formula & symmetry & system & functional & remark & result & measured \\
\hline
In6As2PSb3 & P31m, no. 157 & - & GGA-PBE & - & volume 32.4 Å³/atom & - \\
Mg3SeTe2 & P3m1, no. 156 & - & GGA-PBE & - & elastic constant C13 24.09 GPa; elastic constant C33 63.15 GPa; elastic constant C44 11.45 GPa; Poisson's ratio (Hill average) 0.337; longitudinal speed of sound in a polycrystal 3.924 km/s; transverse speed of sound in a polycrystal 1.947 km/s & - \\
GaSc2N3 & P3m1, no. 156 & - & PET-MAD-S 1.6 (machine-learned potential) & - & volume 13.3 Å³/atom & - \\
wurtzite ZnO & P63mc, no. 186 & at 20 GPa & GGA-PBE & - & calculated smallest direct gap 0.890 eV & ZnO (P63mc) at ambient pressure: band gap 3.4 eV \\
ZnMgO2 & R3m, no. 160 & +2.4% uniaxial strain along [11-20] & GGA-PBEsol & - & calculated smallest direct gap 1.481 eV & ZnMgO2 (alloy, P63mc): band gap 4.5 eV (film) \\
ReO3-type WO3 & - & - & rVV10 & doubtful & mean electron effective mass 0.25 m_e & WO3 (P21/c): electron mass 0.9 m_e (298 K, approximate value) \\
ZrHfS4 & P-3m1, no. 164 & on the lattice of HfTiS4 & PBE+D3(BJ) & doubtful & mean electronic relative permittivity 12.04; long-wavelength refractive index (mean over directions) 3.470 & - \\
In3AlSc2Y2N8 & P2, no. 3 & +1.5% uniaxial strain along [001] & GGA-PBEsol & - & calculated band gap 1.03 eV & - \\
15R-ZnS & R3m & - & GGA-PBE & without LO-TO splitting & highest zone-center phonon frequency 326 cm-1 & ZnS (F-43m): highest zone-centre phonon 278 cm⁻¹ (at 16 K, by Raman scattering) \\
MoHfN2 & P-6m2, no. 187 & - & GGA-PBEsol & - & lattice constant a 2.927 Å; lattice constant c 5.769 Å; density 11.73 g/cm³; mean distance to the nearest neighbour 2.189 Å; shortest distance from Hf to its first shell of neighbours 2.291 Å; longest distance from Hf to its first shell of neighbours 2.291 Å & - \\
Li5PS4Cl2 & Amm2, no. 38 & -1% biaxial strain in the (001) plane & GGA-PBE & - & volume 18.8 Å³/atom & - \\
Al2InScO6 & P-3m1, no. 164 & - & MACE-MPA-0 (machine-learned potential) & - & bulk modulus 187 GPa & - \\
Sn2ZrBa3O9 & Pmmm, no. 47 & on the lattice of Ba3ZrTi2O9 & GGA-PBE & - & mean electron effective mass 0.27 m_e & - \\
TaW3S4Se4 & P3m1 & - & PBE+D3(BJ) & - & volume 18.9 Å³/atom & - \\
Ta2CrRbO7 & Pmc21, no. 26 & - & PBE+U & - & largest spin moment on one atom 3.010 μB & - \\
CrMoO6 & P4/mmm & - & GGA-PBEsol & - & volume 12.6 Å³/atom & - \\